Task: estimate the DFT (r2SCAN) result for shortite Na2Ca2C3O9.
Answer: rigidity modulus 36.1 GPa, Young's modulus E 92.0 GPa, ν 0.28, theoretical density 2.64 g/cm³, B 66.4 GPa and universal anisotropic index 0.41
As measured, it has a density of 2.6 g/cm³ (shortite, printed as specific gravity) and a bulk modulus of 56.6 GPa (single crystal, single-crystal X-ray diffraction to 14 GPa).

Q: What does DFT (r2SCAN) give for Ir8Co (space group I4/mmm)?
A: The rigidity modulus is 214 GPa, the Young's modulus E is 532 GPa, the ν is 0.25, the theoretical density is 21.2 g/cm³, the B is 350 GPa and the universal anisotropic index is 0.18.